First-principles data

Calculations on chalcopyrite-type GeP<sub>2</sub>Zn with PBEsol+D3(BJ) yield a hole mass (harmonic mean over directions) of 0.170 m_e. As measured, it has a hole mass of 0.5 m_e (260 to 430 K, transport).
Calculations on a nanosheet of P<sub>2</sub>Se<sub>3</sub> (P2<sub>1</sub>/c) (3 layers) with PBE+D3(BJ) yield a mean distance to the nearest neighbour of 2.306 Å, a height between the outermost atoms of 12.72 Å and a mean spacing of the layers of 4.868 Å.
With PBE, we obtain for strontium zinc silicide (SrZn<sub>2</sub>Si<sub>2</sub>) (Imm2) (remark: without LO-TO splitting) a highest zone-center phonon of 320 cm-1.
With PBE, we obtain for zinc-blende OZn a volume of 12.4 Å³/atom. As measured, OZn (P63mc) has a volume of 11.90 Å³/atom (298 K, diffraction).
With AM05, we obtain for a HInO<sub>2</sub>(100) slab (Pmn2<sub>1</sub>) (6.6 Å film) an ionization potential of 6.62 eV.
With r2SCAN, we obtain for wurtzite InAs (P63mc) a volume of 28.5 Å³/atom. Measurements on InAs (F-43m) find a volume of 27.79 Å³/atom (diffraction).
Calculations on the (010) face of platinum germanide (PtGe<sub>2</sub>) (Pnnm) (6.3 Å film) with PBE yield a density of states within about 0.2 eV of the Fermi level of 0.496 states/eV per atom.
With revPBE, we obtain for the V<sub>Sn</sub> (q = 0) defect in NiAs-type AuSn (32-atom cell) (remark: doubtful) a density of states within about 0.4 eV of the Fermi level of 0.388 states/eV per atom.
With HSE06@PBE, we obtain for a β-Ge<sub>3</sub>N<sub>4</sub>(0001) slab (P6<sub>3</sub>/m) (4.6 Å film) an ionization potential of 6.91 eV.
Calculations on the (010) face of titanium vanadium oxide (TiVO<sub>4</sub>) (Cmmm) (13.2 Å film) with vdW-DF2 (remark: doubtful: it includes the strain energy of another functional's geometry) yield a surface energy of 0.42 J/m2.
Calculations on a wurtzite GaN(10-10) slab (11.0 Å film) with r2SCAN yield an electron affinity of 3.90 eV. When it is measured, the electron affinity is 4.06 eV ((10-10) face, scanning tunnelling spectroscopy in vacuum).
With PBEsol, we obtain for the (100) face of tantalum niobium nitride (TaNb<sub>3</sub>N<sub>4</sub>) (Imm2) (7.4 Å film) a density of states within about 0.2 eV of the Fermi level of 0.486 states/eV per atom.
With PBE+D3(BJ), we obtain for the V<sub>Mo</sub> (q = 0) defect (next to 3 S and 3 Se) in Mo<sub>2</sub>S<sub>3</sub>Se (P3m1) (24-atom cell) (remark: doubtful: the moment doesn't fit the electron count, so bands are partly filled on this k-mesh) a net spin moment of the cell of 1.124 μB and a largest spin moment on one atom of 0.136 μB.
With LDA, we obtain for Sr2HfZrS2O4 (I4/m) (remark: doubtful) a hole mass (harmonic mean over directions) of 3.443 m_e.
Calculations on an orthorhombic GeN<sub>2</sub>Zn(100) slab (Pna2<sub>1</sub>) (13.8 Å film) with PBE+D3(BJ) (remark: doubtful: it includes the strain energy of another functional's geometry) yield a surface energy of 1.89 J/m2.
Calculations on the (100) surface of CoCuSi2 (Pmn21) (12.0 Å film) with LDA yield a density of states within about 0.2 eV of the Fermi level of 0.470 states/eV per atom.
Calculations on intermetallic PtSn<sub>4</sub> (Ccce) with PW91 yield a density of states within about 0.2 eV of the Fermi level of 0.331 states/eV per atom.
With PBEsol, we obtain for the Zn<sub>Mg</sub> (q = 0) defect in magnesium zinc oxide (Mg<sub>2</sub>ZnO<sub>3</sub>) (Immm) (under +1.5% of biaxial strain in the (001) plane ({110} on the underlying cubic axes), 30-atom cell) a mean outward shift of the defect site's first shell of neighbours of 0.024 Å and a largest shift of a host atom of 0.032 Å.
Calculations on Cu3Au-type CdPt<sub>3</sub> with LDA (remark: doubtful: it includes the strain energy of another functional's geometry) yield a formation energy of -0.15 eV/atom.
With PBE+D3(BJ), we obtain for SnGeSi8C10 (P1) (remark: doubtful: it includes the strain energy of another functional's geometry) an energy of mixing from SnSi4C5 and GeSi4C5 in the Cm structure of 4.840 meV/atom.
With optB88-vdW, we obtain for zirconium tin telluride (ZrSnTe<sub>4</sub>) (P2/m) a density of states within about 0.2 eV of the Fermi level of 0.468 states/eV per atom.
Calculations on Ti2IrPtSi4 (Pm) with PBE yield a density of states within about 0.4 eV of the Fermi level of 0.480 states/eV per atom.
With PBEsol, we obtain for the (0001) surface of hexagonal LaCl3 (P63/m) (10.8 Å film) a mean distance to the nearest neighbour of 2.817 Å, a distance between the film's outermost nuclei of 8.957 Å and a shortest distance between two atoms of 2.731 Å.
Calculations on the Cd<sub>Sr</sub> (q = 0) defect in sodium strontium cadmium antimonide (Na<sub>2</sub>SrCdSb<sub>2</sub>) (Pmc2<sub>1</sub>) (24-atom cell) with PBEsol yield a theoretical gap between filled and empty levels of 0.156 eV.